CsRbZrF6 (#164), [1-100] axis strained uniaxially by +1.5% by r2SCAN -> lattice constant a 6.339 Å, lattice constant c 9.676 Å, density 4.220 g/cm³, mean distance to the nearest neighbour 2.236 Å, shortest distance from Cs to its first shell of neighbours 3.002 Å, longest distance from Cs to its first shell of neighbours 3.232 Å
La2Ni2I (P-6m2), -0.75% biaxial strain in the (11-20) plane by PBEsol -> lattice constant a 4.048 Å, lattice constant c 8.641 Å, density 7.009 g/cm³, mean distance to the nearest neighbour 2.803 Å, shortest distance from I to its first shell of neighbours 3.421 Å, longest distance from I to its first shell of neighbours 3.423 Å; vs measured: unstrained La2Ni2I (P-6m2): a = 4.139, c = 8.814 Å (296 K, X-ray diffraction)
Ba2WCrO6 (#139) by PBE+U -> lattice constant a 5.957 Å, lattice constant c 8.046 Å
LaYTi2O6 (#123) by PBEsol -> lattice constant a 5.484 Å, lattice constant c 3.867 Å, density 5.991 g/cm³, mean distance to the nearest neighbour 2.095 Å, shortest distance from O to its first shell of neighbours 1.933 Å, longest distance from O to its first shell of neighbours 1.939 Å
iron diiodide (FeI2), ultrathin sheet by PBEsol -> lattice constant a 3.904 Å, mean distance to the nearest neighbour 2.767 Å, height between the outermost atoms 3.209 Å, shortest distance from Fe to its first shell of neighbours 2.767 Å, longest distance from Fe to its first shell of neighbours 2.767 Å
MoReS3Se (Pmm2), -2.4% biaxial strain in the (010) plane by rev-vdW-DF2 -> lattice constant a 3.084 Å, lattice constant b 12.70 Å, lattice constant c 5.399 Å, density 7.181 g/cm³, mean distance to the nearest neighbour 2.418 Å, shortest distance from Se to its first shell of neighbours 2.533 Å
GaAlN2 (#156), biaxially strained by +3% in the (0001) plane by PBEsol -> lattice constant a 3.242 Å, lattice constant c 15.03 Å, density 4.542 g/cm³, mean distance to the nearest neighbour 1.932 Å, shortest distance from N to its first shell of neighbours 1.901 Å, longest distance from N to its first shell of neighbours 1.971 Å
Li2SnMoO6 (R-3), -3% biaxial strain in the (0001) plane by LDA -> lattice constant a 4.889 Å, lattice constant c 14.26 Å, density 5.475 g/cm³, mean distance to the nearest neighbour 1.893 Å, shortest distance from O to its first shell of neighbours 1.875 Å, longest distance from O to its first shell of neighbours 2.035 Å
HfZrSnSiO8 (#47) by PBEsol -> lattice constant a 3.092 Å, lattice constant b 6.601 Å, lattice constant c 6.702 Å, density 6.609 g/cm³, mean distance to the nearest neighbour 1.964 Å, shortest distance from Zr to its first shell of neighbours 2.039 Å
Ta3Ti2C5 (#12), [010] axis strained uniaxially by -1.5% by r2SCAN -> lattice constant a 9.894 Å, lattice constant b 4.357 Å, lattice constant c 6.996 Å, density 10.87 g/cm³, mean distance to the nearest neighbour 2.179 Å, shortest distance from Ta to its first shell of neighbours 2.178 Å
magnesium chromate(VI) (MgCrO4) (#63), [001] axis strained uniaxially by -1% by PBEsol -> lattice constant a 5.487 Å, lattice constant b 8.341 Å, lattice constant c 6.298 Å, density 3.233 g/cm³, mean distance to the nearest neighbour 1.713 Å, shortest distance from Mg to its first shell of neighbours 2.071 Å; vs measured: MgCrO4 (Cmcm): a = 5.497, b = 8.368, c = 6.147 Å (diffraction, on the paper's own axes)
CaMg2Tb2Mn13 (R-3m) by PBE -> lattice constant a 5.228 Å, lattice constant c 35.54 Å
Sn3Ge2Si (#8) by r2SCAN -> lattice constant a 14.23 Å, lattice constant b 4.291 Å, lattice constant c 6.097 Å, density 5.212 g/cm³, mean distance to the nearest neighbour 2.537 Å, β of the conventional cell 115.0 °
PbSi4C4Sn (#156), biaxially strained by +1.6% in the (0001) plane by rev-vdW-DF2 -> lattice constant a 3.251 Å, lattice constant c 16.80 Å, density 5.252 g/cm³, mean distance to the nearest neighbour 2.009 Å, shortest distance from Sn to its first shell of neighbours 2.097 Å, longest distance from Sn to its first shell of neighbours 2.219 Å
Li2AgIn (#216) by PBE -> lattice constant a 6.572 Å, density 5.537 g/cm³, mean distance to the nearest neighbour 2.846 Å; vs measured: a = 6.58 Å (X-ray powder diffraction)
AuInSeTe (#160), [0001] axis strained uniaxially by +2.4% by PBE -> lattice constant a 4.531 Å, lattice constant c 22.21 Å, density 6.537 g/cm³, mean distance to the nearest neighbour 2.711 Å, shortest distance from Au to its first shell of neighbours 2.638 Å, longest distance from Au to its first shell of neighbours 2.638 Å
c-hafnium(IV) oxide, P = 6 GPa by r2SCAN -> lattice constant a 4.999 Å, density 11.19 g/cm³, mean distance to the nearest neighbour 2.165 Å, shortest distance from O to its first shell of neighbours 2.165 Å, longest distance from O to its first shell of neighbours 2.165 Å, change in volume -2.045 %; vs measured: HfO2 (fluorite, Fm-3m) at ambient pressure: a = 5.115 Å, density 10.3 g/cm³ (high-temperature phase)
InGaN2 (#156), P3m1 chemical order, 50% hetero-pairs by PBEsol -> lattice constant a 3.354 Å, lattice constant c 11.00 Å, density 6.586 g/cm³, mean distance to the nearest neighbour 1.993 Å
SnSi3Ge4 (#24) by r2SCAN -> lattice constant a 5.681 Å, lattice constant b 5.692 Å, lattice constant c 22.70 Å, density 4.465 g/cm³, mean distance to the nearest neighbour 2.434 Å
InAlO3 (#8), biaxially strained by +2% in the (010) plane by PBE -> lattice constant a 12.55 Å, lattice constant b 3.152 Å, lattice constant c 6.087 Å, density 5.273 g/cm³, mean distance to the nearest neighbour 1.927 Å, shortest distance from O to its first shell of neighbours 1.828 Å
TiMoS2Te2 (#187), biaxially strained by +1.5% in the (0001) plane by PBE+D3(BJ) -> lattice constant a 3.452 Å, lattice constant c 12.31 Å, density 6.054 g/cm³, mean distance to the nearest neighbour 2.589 Å, shortest distance from S to its first shell of neighbours 2.468 Å, longest distance from S to its first shell of neighbours 2.468 Å
h-boron nitride (#194) by rev-vdW-DF2 -> lattice constant a 2.512 Å, lattice constant c 6.584 Å, density 2.291 g/cm³, mean distance to the nearest neighbour 1.450 Å; vs measured: a = 2.5, c = 6.66 Å (hexagonal (h-BN)), density 2.25 g/cm³ (layered, graphite-like)
Pt3SSe5 (P3m1), -1% uniaxial strain along [11-20] by PBE+D3(BJ) -> lattice constant a 3.740 Å, lattice constant c 14.41 Å, density 9.695 g/cm³, mean distance to the nearest neighbour 2.496 Å, shortest distance from Se to its first shell of neighbours 2.504 Å, longest distance from Se to its first shell of neighbours 2.522 Å
ZrMnSn (#189) by PBE -> lattice constant a 7.115 Å, lattice constant c 4.069 Å
MoSeTe (#187), biaxially strained by -1% in the (0001) plane by PBE+D3(BJ) -> lattice constant a 3.350 Å, lattice constant c 13.27 Å, density 7.794 g/cm³, mean distance to the nearest neighbour 2.619 Å, shortest distance from Te to its first shell of neighbours 2.695 Å, longest distance from Te to its first shell of neighbours 2.695 Å
Al2PBr (#187) by rev-vdW-DF2 -> lattice constant a 3.812 Å, lattice constant c 16.45 Å, density 2.645 g/cm³, mean distance to the nearest neighbour 2.420 Å, shortest distance from Br to its first shell of neighbours 2.356 Å, longest distance from Br to its first shell of neighbours 2.356 Å
scandium(I) chloride (ScCl) (#166) by PBE+D3(BJ) -> lattice constant a 3.461 Å, lattice constant c 26.35 Å, density 2.931 g/cm³, mean distance to the nearest neighbour 2.571 Å; vs measured: a = 3.473, c = 26.71 Å (single crystal, X-ray diffraction)
AuCuI2 (#160) by PBEsol -> lattice constant a 4.350 Å, density 7.188 g/cm³, mean distance to the nearest neighbour 2.625 Å
MgFeO3 (#148) by PBE -> lattice constant a 4.954 Å, lattice constant c 13.74 Å, density 4.373 g/cm³, mean distance to the nearest neighbour 1.919 Å, shortest distance from Fe to its first shell of neighbours 1.892 Å, longest distance from Fe to its first shell of neighbours 1.898 Å
Cu8O3S (#111) by PBEsol -> lattice constant a 4.334 Å, lattice constant c 8.955 Å, density 5.809 g/cm³, mean distance to the nearest neighbour 1.856 Å, shortest distance from Cu to its first shell of neighbours 1.829 Å, longest distance from Cu to its first shell of neighbours 1.842 Å
LaFePtGe2 (I-4m2), -1.5% biaxial strain in the (001) plane by PBE -> lattice constant a 4.257 Å, lattice constant c 10.42 Å, density 9.411 g/cm³, mean distance to the nearest neighbour 2.646 Å, shortest distance from Ge to its first shell of neighbours 2.486 Å, longest distance from Ge to its first shell of neighbours 2.642 Å
Fe4CoPt2Ni (Cm), -2.25% biaxial strain in the (001) plane by PBEsol -> lattice constant a 7.914 Å, lattice constant b 3.611 Å, lattice constant c 7.475 Å, density 12.72 g/cm³, mean distance to the nearest neighbour 2.483 Å, shortest distance from Co to its first shell of neighbours 2.433 Å